BaSrBiSbO₆ [R3] by HSE06 (remark: without LO-TO splitting) → highest-frequency Γ mode without LO–TO splitting 696 cm⁻¹
magnesium cadmium zinc oxide (MgCdZn₂O₄) [I-42m] by PBEsol → Debye temperature from elastic constants 357.9 K
orthorhombic MgSiN2 [Pna21], +1.6% biaxial strain in the (001) plane, other dimensions held by r²SCAN (remark: without LO-TO splitting) → highest-frequency Γ mode without LO–TO splitting 947 cm⁻¹; vs experiment: unstrained MgSiN2 (wurtzite-derived orthorhombic, Pna21): highest zone-centre phonon 1026 cm⁻¹ (powder, Raman)
barium copper selenide (BaCu₂Se₂) [I4₁/amd] by LDA → computed VBM–CBM gap 1.23 eV; vs experiment: BaCu2Se2 (Pnma): band gap 1.63 eV (diffuse reflectance)
Cd₂GeSiP₄ [I-4] by HSE03+SOC → computed direct gap Eg,dir 1.914 eV
In₄As₂NP [Cm], +3% uniaxial deformation along [001] by BEEF-vdW → strain-induced change in total energy 4.705 meV/atom, tension-positive uniaxial stress 2.044 GPa
Ru₃As₇P₅ [P1], +1% uniaxial deformation along [010] by r²SCAN (remark: doubtful) → low-frequency dielectric constant 21.6
intermetallic IrRh₂Zn [Cmmm] by PBEsol+DMFT → maximum long-time d-shell magnetic moment in the paramagnetic phase 0.086 μB, maximum short-time (τ = 0) d-shell moment 1.210 μB, mass enhancement m*/m 1.119
2H-WS₂, applied [0001]–[1-100] shear of +4.5% by HSE06+D3 (remark: without LO-TO splitting) → highest-frequency Γ mode without LO–TO splitting 461 cm⁻¹; vs experiment: WS2 (P63/mmc): highest zone-centre phonon 438 cm⁻¹ (at 300 K, by infrared reflectance, on a pressed pellet)
MgLiCuSnS₄ [I-4], biaxially strained by +1% in the (001) plane by PBEsol (remark: without LO-TO splitting) → highest-frequency Γ mode without LO–TO splitting 385 cm⁻¹
calcium lanthanum palladium arsenide (CaLaPd₂As₂) [P-3m1] by r2SCAN+SOC (remark: doubtful: the average over energy may be far from the value at the Fermi level itself, and can even change the other way) → average DOS within approximately ±0.2 eV of the Fermi level 0.257 states/eV per atom
magnesium copper phosphide (MgCuP) [P4/nmm] by PET-OMAD-S (machine-learned potential) → GH 50.88 GPa, polycrystalline Young's modulus (Hill) 129.2 GPa, C11 177.2 GPa, C12 29.97 GPa, C13 64.21 GPa, C33 171.1 GPa
Ga4AlSb5 [Imm2] by r2SCAN0 → computed VBM–CBM gap 1.88 eV; vs experiment: Al0.2Ga0.8Sb (alloy, F-43m): band gap 0.94 eV (300 K, cast ingot, p-type 8.6e17 to 2.8e18 cm-3, optical)
FeNi2HgN [P4/mmm] by PBEsol → mean atomic volume 11.2 Å^3/atom
MgAgAs-type TiPtGe, under 15 GPa by HSE12s → computed direct gap Eg,dir 2.779 eV
defect chalcopyrite CdIn2Te4 [I-4], at 4 GPa by DD-r2SCANH → computed direct gap Eg,dir 1.852 eV; vs experiment: CdIn2Te4 (I-4) at ambient pressure: smallest direct gap 1.25 eV (293 K, unpolarized, optical absorption)
LaCr₂Si₂C [P4/mmm], -0.5% uniaxial deformation along [001] by r²SCAN → lowest q = 0 optical phonon frequency ν_opt (minus sign if imaginary) 161.7 cm⁻¹
scandium silver telluride (ScAgTe₂) [P-3m1] by r²SCAN → mean atomic volume 26.5 Å^3/atom
intermetallic Nb₂Ag [I4/mcm], using the Nb₂Pd cell parameters by HSE06 → computed VBM–CBM gap 0.00 eV
magnesium cadmium zinc oxide (Mg₆CdZnO₈) [P4/mmm] by HSE06 → computed direct gap Eg,dir 5.040 eV
gold cadmium aluminum selenide (AuCd₂AlSe₄) [I-42m] by N12 → C13 47.95 GPa, C33 69.07 GPa, C44 22.51 GPa, Poisson's ratio (Voigt–Reuss–Hill average) 0.363, polycrystalline longitudinal elastic wave velocity vl 3.582 km s⁻¹, transverse acoustic velocity vT in polycrystalline form 1.662 km s⁻¹
NiAs-type IrSn [P63/mmc], at 1.5 GPa by HSE06 → computed VBM–CBM gap 0.00 eV
CdCN₂ [R-3m], +1% (0001) biaxial strain, out-of-plane dimension fixed by GW (G0W0 from HSE06) → computed direct gap Eg,dir 4.192 eV
TiPtSSe₃ [P3m1] by HSE06 (remark: doubtful) → computed direct gap Eg,dir 0.840 eV
calcium platinum oxide (Ca₂PtO₄) [Pbam] by HSE06 → lowest q = 0 optical phonon frequency ν_opt (minus sign if imaginary) 97.98 cm⁻¹
Ge2SnS3Se3 [P3m1] by rVV10 → GH 16.84 GPa, polycrystalline Young's modulus (Hill) 43.84 GPa, C11 104.0 GPa, C12 38.91 GPa, C13 19.86 GPa, C33 31.82 GPa
zirconium scandium antimonide (Zr₃ScSb₂) [P-4m2] by BLYP → average DOS within approximately ±0.4 eV of the Fermi level 0.834 states/eV per atom
MgCd₃Se₂Te₂ [Amm2] by r²SCAN → lowest q = 0 optical phonon frequency ν_opt (minus sign if imaginary) 32.46 cm⁻¹, lattice thermal conductivity (κxx + κyy + κzz)/3 at 300 K 4.117 W/mK, mean κ_lat of the monoisotopic crystal at T = 300 K 4.190 W/mK
Sc3NiCu2 [Cmmm] by r2SCAN+rVV10 → average DOS within approximately ±0.2 eV of the Fermi level 0.637 states/eV per atom
intermetallic MoPt₃ [P4/mmm] by HSE06 → average DOS within approximately ±0.2 eV of the Fermi level 0.515 states/eV per atom, Fermi velocity averaged over the Fermi surface 7.839 10⁵ m/s
cobalt silicide (Co₃Si) [P6₃/mmc], -1.2% uniaxial deformation along [0001] by HISS → mean atomic volume 9.7 Å^3/atom
Ti2Ge5C7 [R3m], -1.2% biaxial strain in the (0001) plane by HSE06 → computed VBM–CBM gap 1.32 eV